Calculated properties

TaTi5Sb2 (space group P-4m2, tetragonal) by LDA → cell volume per atom 16.8 Å^3/atom
Zr4Se3S5 (space group Cm, monoclinic) by GFN1-xTB (tight binding) (remark: doubtful: it relaxed to a cell whose proportions differ from the given one's by over 8%) → cell volume per atom 22.8 Å^3/atom
La2ZnCd (space group Pmm2) by r²SCAN+rVV10 → cell volume per atom 26.8 Å^3/atom
Be2STe (space group I-42d, tetragonal), (001) plane strained biaxially by +2.4% by PET-OMat-S (machine-learned potential) → cell volume per atom 18.7 Å^3/atom
K2TlInCl8 (space group I-4), at 3 GPa by AM05 → cell volume per atom 26.9 Å^3/atom
indium(III) antimonide (space group Cmcm, orthorhombic) by HSE12s → cell volume per atom 28.3 Å^3/atom [expt.: InSb (F-43m): volume 34.12 Å³/atom (diffraction)]
Cd2SSe (space group I41/amd), -0.75% biaxial strain in the (001) plane by LDA → cell volume per atom 20.5 Å^3/atom
Au4Sr4As3P (space group Imm2, orthorhombic), (001) plane strained biaxially by -1.5% by HSE06 → cell volume per atom 25.7 Å^3/atom
Al2GaNP2 (space group Imm2, orthorhombic), external pressure of 4.5 GPa by vdW-DF2 → cell volume per atom 17.2 Å^3/atom
MgZnO2 (space group P-4m2), at 1.5 GPa by r2SCAN → cell volume per atom 11.7 Å^3/atom
Ru2Ag (space group R32) by r²SCAN+D3(BJ)+SOC → cell volume per atom 14.4 Å^3/atom
Sn3Pb5 (space group R3m, rhombohedral) by SevenNet-l3i5 (machine-learned potential) → cell volume per atom 42.2 Å^3/atom